At the HSE06 level, ScAlN2 (space group P-3m1) shows a calculated band gap of 1.32 eV. At the HSE06@PBE level, KMgSb (space group P4/nmm) shows a calculated band gap of 1.95 eV. At the WC level, HfWO4 (space group Pmn2_1) (under biaxial strain of +2.4% in the (001) plane) shows a calculated band gap of 0.00 eV. According to PW91, InBN2 (space group P-4m2) has a calculated band gap of 0.69 eV. According to GW (G₀W₀@PBE), KYS2 (space group R-3m) (under biaxial strain of +3% in the (0001) plane) has a calculated band gap of 4.03 eV. Experiment gives KYS2 (R-3m) a band gap of 4.01 eV (doped, band edge in photoluminescence excitation). At the PBE level, hexagonal Li3P (space group P6_3/mmc) shows a calculated band gap of 0.71 eV. According to LDA, In3GaNSb3 (space group Pmm2) has a calculated band gap of 0.00 eV. According to PBE, CuO (space group P42/mmc) (-1.2% uniaxial strain along [001]) has a calculated band gap of 0.00 eV. At the PBEsol level, ScInAlN3 (space group Imm2) (uniaxially strained by -0.5% along [001]) shows a calculated band gap of 1.93 eV. At the LDA level, Al2PAs (space group R3m) (biaxially strained by +2% in the (0001) plane, cell otherwise fixed) shows a calculated band gap of 1.36 eV. At the B3LYP level, SnGe5N8 (space group Pm) shows a calculated band gap of 3.43 eV. According to PBE, AgCuSn (space group I4/mmm) (+2.4% uniaxial strain along [110]) has a calculated band gap of 0.00 eV. At the HSE06@PBE level, AlB5N6 (space group P3m1) shows a calculated band gap of 4.73 eV. At the GW (G₀W₀@PBEsol) level, PbSnO3 (space group R32) shows a calculated band gap of 2.25 eV. As measured, PbSnO3 (Fd-3m) has a band gap of 2.8 eV (powder, UV-vis diffuse reflectance). According to PBEsol, Sc2H3P3O9 (space group P6_3/m) has a calculated band gap of 4.61 eV. At the HSE06@PBE level, 2H-SiC (space group P6_3mc) (initialized in the wurtzite phase) shows a calculated band gap of 3.22 eV. Experiment gives it a band gap of 3.2 eV (2H).